1. perovskite SrCoO3: PBEsol+U net magnetic moment 0.65 μB per atom [measured: saturation moment per atom = 0.5 μB (cubic perovskite)]
2. tetragonal LaCuCoGe2 (I-4m2, No. 119): DFT (PBEsol) net magnetic moment 0.19 μB per atom
3. tetragonal Pb2FeNbO6 (P4/mmm, No. 123), +0.5% biaxial strain in the (100) plane: DFT (PBE) net magnetic moment 0.41 μB per atom
4. Ca3TiCAs2 (P-6m2), at 4 GPa: DFT (PBEsol) (remark: not the ground state) net magnetic moment 0.16 μB per atom
5. CoBrCl, nanosheet, +1.5% biaxial strain in its plane: HSEsol net magnetic moment 1.00 μB per atom
6. tetragonal Fe12Pt3Pd (I4/mmm, No. 139): DFT (r2SCAN) net magnetic moment 2.27 μB per atom
7. monoclinic Ti3VO8 (C2/m, No. 12), +1.5% biaxial strain in the (100) plane: DFT (PBEsol) net magnetic moment 0.08 μB per atom
8. cubic Pb2FeTaO6 (Fm-3m, No. 225), +1% uniaxial strain along [111]: DFT (r2SCAN) (remark: not the ground state) net magnetic moment 0.50 μB per atom